Computed values

crystal	symmetry	system	theory	remark	result	measured
NaReCl6	#148	-	DFT (PBEsol)	doubtful: the average over energy may be far from the value at the Fermi level itself, and can even change the other way	density of states within about 0.2 eV of the Fermi level 0.611 states/eV per atom	-
MgPd2Zn3	#191	-	PET-OMAD-S (machine-learned potential)	without LO-TO splitting	highest zone-center phonon frequency 289 cm⁻¹	-
MgHgZn2Te4	#160	-	DFT (PBEsol)	-	mean electron effective mass 0.06 electron masses	-
Hg2ZnCd3Se6	#1	-	DFT (PBEsol)	-	bulk modulus 53 GPa	-
HfTi2InC	#123	-	HSE06 hybrid DFT	-	density of states within about 0.2 eV of the Fermi level 0.504 states/eV per atom; shear modulus (Hill average) 99.88 GPa; Young's modulus (Hill average) 248.0 GPa; elastic constant C11 306.6 GPa; elastic constant C12 95.52 GPa; elastic constant C13 73.38 GPa	-
MgGaBi	F-43m	-	DFT-LDA	-	shear modulus (Hill average) 10.03 GPa; Young's modulus (Hill average) 27.98 GPa; elastic constant C11 79.02 GPa; elastic constant C12 27.33 GPa; elastic constant C44 4.65 GPa	-
TaRu3Si2	#123	-	DFT (PBEsol)	-	volume 13.3 Å³ per atom	-
K2HfTeO6	#225	uniaxially strained by +2.4% along [001]	r2SCAN+D3(BJ)	-	energy relative to the unstrained cell 7.906 meV/atom; uniaxial stress, positive in tension 7.972 GPa	-
Al3PAsSb	#21	uniaxially strained by -3% along [010]	PET-OMat-S (machine-learned potential)	-	energy relative to the unstrained cell 4.380 meV/atom; uniaxial stress, positive in tension -1.794 GPa	-
MgCd2HgTe4	#111	-	DFT (PBEsol)	-	formation energy -0.43 eV per atom	-
hexagonal lanthanum sesquioxide	#164	-	DFT-LDA	without LO-TO splitting	highest zone-center phonon frequency 448 cm⁻¹	highest zone-centre phonon = 408 cm⁻¹ (single crystal, Raman spectroscopy)
Rh2CdZn3	#65	-	DFT (PBEsol)	-	lowest optical phonon at the zone centre (negative if imaginary) 105.9 cm⁻¹	-
Hg8SeTe7	#111	-	Stillinger-Weber (force field)	-	bulk modulus 43 GPa	-
Mg4HfSnO8	#216	-	revTPSS	-	volume 11.5 Å³ per atom	-
TiNi2Al	Fm-3m	-	r2SCAN meta-GGA	without LO-TO splitting	highest zone-center phonon frequency 331 cm⁻¹	-
LaCo2Ge2	#139	-	optB88-vdW	without LO-TO splitting	highest zone-center phonon frequency 275 cm⁻¹	-
carbon dioxide	#5	-	DFT-LDA	-	calculated band gap 7.52 eV	-
SrCdO2	#152	-	r2SCAN+D4	-	mean electron effective mass 0.38 electron masses	-
MgTiN2	#166	+1% (0001) biaxial strain	mBJ	-	calculated smallest direct gap 2.110 eV	-
dimercury diiodide	#139	-	GLLB-SC	-	calculated smallest direct gap 2.913 eV	-
YBiSbInO6	#146	P = 2 GPa	HSE06 hybrid DFT	-	calculated smallest direct gap 4.251 eV	-
Ba2AlTaO6	P4/mmm	-	DFT (PBEsol)	without LO-TO splitting	highest zone-center phonon frequency 707 cm⁻¹	-
NiPt2Au9	#12	-1.5% (001) biaxial strain	HSE06 hybrid DFT	-	volume 16.4 Å³ per atom	-
ZnHfN2	#122	+2.4% (001) biaxial strain	DFT (PBEsol)	without LO-TO splitting	highest zone-center phonon frequency 726 cm⁻¹	-